According to PET-OMat-S (machine-learned potential), K3BiTe4 (I-43m) has a ΔH$_{f}$ of -0.6 eV atom⁻¹.
According to HSE06, Cd$_{2}$SeTe (I$\bar{4}$2d) has a ΔH$_{f}$ of -0.7 eV atom⁻¹.
At the GLLB-SC level, HfO$_{2}$ (Pca2$_{1}$) (uniaxial strain ∥ [001]: -4.5%, transverse dimensions constant) shows a theoretical E$_{g}$ (direct) of 7.469 eV. Measurements on unstrained HfO2 (monoclinic, P21/c) find a smallest direct gap of 5.61 eV (powder, 300 K, diffuse reflectance).
According to HSE06, Ag2HgGeSe3Te (Cm) (at 3 GPa) has a theoretical bandgap of 0.5 eV.
According to r2SCAN, Pb$_{3}$Ge$_{11}$ (R3m) has a cell volume per atom of 27 Å³/atom.
At the HSE06 level, Sc$_{3}$N$_{2}$ (R$\bar{3}$m) shows a lowest q = 0 optical phonon frequency ν$_{opt}$ (minus sign if imaginary) of 131.9 cm^-1.
According to HISS, anti-NiAs-type NbN has a theoretical bandgap of 0.0 eV. In the lab, NbN (δ, cubic, Fm-3m) shows a band gap of 0 eV (a metal, no gap).
According to PBEsol, CuAu$_{2}$In (P4/mmm) has a cell volume per atom of 17 Å³/atom.
According to r2SCAN, Ta2VGe6 (C222) has a cell volume per atom of 16 Å³/atom.
According to PBEsol, Pb4SnS3Se2 (Imm2) (-2% biaxial strain in the (100) plane) has a strain energy of 7.338 meV per atom and a mean in-plane stress (negative in compression) of -2.290 GPa.
At the rev-vdW-DF2 level, Sr$_{3}$As$_{2}$O$_{8}$ (R$\bar{3}$m) shows a cell volume per atom of 14 Å³/atom.
According to PBEsol, B$_{6}$Ge (R$\bar{3}$m) has a cell volume per atom of 9 Å³/atom.